Calculated properties

Crystal & Symmetry & measured & Theory & Formation energy [eV/atom] \\
\hline
Zr5Sn3 & P6_3/mcm & formation enthalpy -570 kJ/mol & HSEsol & -0.71 \\
β-Nb3Br8 & - & - & DFT-LDA & -1.00 \\
Sr3Ga3TaSi2O14 & P321 & - & DFT-LDA & -3.00 \\
Magnéli phase W18O49 & - & formation enthalpy -13800 kJ/mol, or -2.13 eV/atom (monoclinic) & BLYP & -2.32 \\
ZrS3 & P2_1/m & formation enthalpy -619.8 kJ/mol (powder, assessed value from Chemical Thermodynamics of Zirconium) & DFT-LDA & -1.33 \\
NaCl-type UN & - & formation enthalpy -288.9 kJ/mol, or -1.497 eV per atom (give or take 0.061, by oxide melt solution calorimetry) & BLYP & -1.33 \\
LaAuSb2 & P4/nmm & - & MS2 & -0.83 \\
C16 Zr2Ni & - & formation enthalpy -112 kJ/mol (powder, calorimetry) & HSE06+D3 & -0.30 \\
LiGaS2 & Pna21 & - & RPBE & -1.00 \\
Bi2CdS4 & C2/m & - & revTPSS & -0.46 \\
columbite CaNb2O6 & - & formation enthalpy -2664 kJ/mol (powder, 298.15 K) & PET-MAD (a learned potential that was trained on r2SCAN), at its own relaxed structure and not DFT's & -3.13 \\
C15 ZrFe2 & Fd-3m & formation enthalpy -75 kJ/mol & BEEF-vdW & -0.27 \\